{"compound": "HfCuSi", "space_group": "Pnma", "method": "SevenNet-0 (machine-learned potential)", "volume [Å³/atom]": 15.2}
{"compound": "Mo3SSe5", "space_group": "Cm", "system": "+1.5% biaxial strain in the (001) plane", "method": "HSE06+D3(BJ)", "theoretical smallest direct gap [eV]": 1.875}
{"compound": "FeCoGa", "space_group": "P3m1, trigonal", "method": "DFT (PBEsol)", "formation energy [eV/atom]": -0.22}
{"compound": "V2Se5", "space_group": "Pmmn, orthorhombic", "method": "B3PW91", "onset of strong absorption (10 per μm) [eV]": 1.593, "reflectance at 589 nm [%]": 36.12, "refractive index at 589 nm": 3.276, "extinction coefficient at 589 nm": 1.493, "refractive index at 193 nm": 1.058, "extinction coefficient at 193 nm": 1.560}
{"compound": "rhombohedral Bi", "space_group": "R-3m, rhombohedral", "system": "shear strain of +2.25% between the [1-100] and [11-20] directions", "method": "AM05", "remark": "doubtful: the k-mesh, or the interpolation on it, may be too coarse", "density of states within about 0.2 eV of the Fermi level [states/eV per atom]": 0.117}
{"compound": "Pb3Sn2SSe4", "space_group": "R3m, rhombohedral", "system": "(0001) in-plane biaxial strain of -1.5%", "method": "MACE-MPA-0 (machine-learned potential)", "volume [Å³/atom]": 28.3}
{"compound": "C5H4F2OS2", "space_group": "C2/c, monoclinic", "system": "(100) in-plane biaxial strain of +1.5%, no out-of-plane cell relaxation", "method": "r2SCAN+rVV10", "energy relative to the unstrained cell [meV/atom]": 0.518, "mean in-plane stress, positive in tension [GPa]": 0.404}
{"compound": "Ta2Nb4As3P3", "space_group": "Cm", "method": "DFT (r2SCAN)", "lattice constant a [Å]": 12.08, "lattice constant b [Å]": 3.413, "lattice constant c [Å]": 10.11, "density [g/cm³]": 8.717, "mean distance to the nearest neighbour [Å]": 2.556, "β of the conventional cell [°]": 106.2}
{"compound": "Ba2RuZnN", "space_group": "P4/mmm", "method": "DFT (r2SCAN)", "formation energy [eV/atom]": -0.33}
{"compound": "InGa2BP4", "space_group": "P1, triclinic", "method": "DFT (PBEsol)", "formation energy [eV/atom]": -0.13}
{"compound": "La5CoSn", "space_group": "P4/mmm, tetragonal", "system": "(001) in-plane biaxial strain of -2.4%", "method": "DFT (r2SCAN)", "density of states within about 0.2 eV of the Fermi level [states/eV per atom]": 1.107, "energy relative to the unstrained cell [meV/atom]": 8.334, "mean in-plane stress, positive in tension [GPa]": -1.746}
{"compound": "Sr2SiCN4", "space_group": "C2/m, monoclinic", "system": "(001) in-plane biaxial strain of -2.4%, no out-of-plane cell relaxation", "method": "DFT (PBEsol)", "hole mass (harmonic mean over directions) [m_e]": 1.100, "energy relative to the unstrained cell [meV/atom]": 10.58, "mean in-plane stress, positive in tension [GPa]": -4.001}
{"compound": "Au2Zn2F7", "space_group": "C2/m, monoclinic", "method": "DFT (PBEsol)", "formation energy [eV/atom]": -1.43}
{"compound": "ordered GaTe0.5Se0.5", "space_group": "P-3m1, trigonal", "system": "P = 4 GPa", "method": "HSE12s", "theoretical band gap [eV]": 0.92, "observed": "GaTe0.5Se0.5 (alloy, monoclinic, C2/m): band gap = 1.8 eV (nanostructure, photoluminescence)"}
{"compound": "AuSi4Sb2", "space_group": "C2/m, monoclinic", "method": "hybrid DFT (HSE06)", "volume [Å³/atom]": 21.4}
{"compound": "Mn6ZnSnN2", "space_group": "P4/mmm, tetragonal", "method": "DFT (PBEsol)", "density of states within about 0.2 eV of the Fermi level [states/eV per atom]": 0.765, "spin polarisation near the Fermi level [%]": -28.38, "largest spin moment on one atom [μB]": 1.077, "magnetocrystalline anisotropy (positive for an easy axis) [meV/atom]": -0.013, "magnetocrystalline anisotropy per volume (positive for an easy axis) [MJ/m³]": -0.198, "orbital moment of the most magnetic element [μB]": 0.022}
{"compound": "rock-salt CaS", "space_group": "Fm-3m", "method": "SCAN", "hole mass (harmonic mean over directions) [m_e]": 0.529}
{"compound": "AsO2", "space_group": "C2/c, monoclinic", "method": "DFT (PBEsol)", "remark": "without LO-TO splitting", "highest zone-center phonon [cm-1]": 786}
{"compound": "Ca2In", "space_group": "Pnma, orthorhombic", "system": "(001) in-plane biaxial strain of +2%", "method": "DFT (r2SCAN)", "volume [Å³/atom]": 33.2, "observed": "unstrained Ca2In (Pnma): volume = 32.53 Å³/atom (diffraction)"}
{"compound": "RaSb2O6", "space_group": "P-31m, trigonal", "system": "(0001) in-plane biaxial strain of -1.5%", "method": "DFT (PBEsol)", "volume [Å³/atom]": 16.1}
{"compound": "TlAt", "space_group": "Fm-3m, cubic", "method": "PET-MAD-S 1.6 (machine-learned potential)", "elastic constant C11 [GPa]": 32.80, "elastic constant C12 [GPa]": 7.13, "elastic constant C44 [GPa]": -0.58}
{"compound": "Ca2ZrBiO6", "space_group": "P21/c, monoclinic", "method": "SevenNet-l3i5 (machine-learned potential)", "shear modulus (Hill average) [GPa]": 58.76, "Young's modulus (Hill average) [GPa]": 153.2, "Poisson's ratio (Hill average)": 0.303, "longitudinal speed of sound in a polycrystal [km/s]": 6.086, "transverse speed of sound in a polycrystal [km/s]": 3.233, "elastic Debye temperature [K]": 445.5}
{"compound": "C6H4S4", "space_group": "P-1", "method": "r2SCAN+D3(BJ)", "theoretical smallest direct gap [eV]": 1.848}
{"compound": "Pd2InTe", "space_group": "P-6m2, hexagonal", "method": "MACE-MPA-0 (machine-learned potential)", "volume [Å³/atom]": 21.4}